LaTaO4 (Pbca): calculated and measured properties

Volume
- measured: 13.66 Å³/atom (diffraction)
- calculated, r²SCAN+SOC: 13.84 Å³/atom
- calculated, HSEsol: 13.52 Å³/atom
- calculated, r²SCANh: 13.79 Å³/atom
- calculated, r2SCAN: 13.85 Å³/atom
- calculated, HSE06: 13.83 Å³/atom
- calculated, PBEsol: 13.63 Å³/atom
- calculated, MACE-MPA-0 (machine-learned potential): 14.23 Å³/atom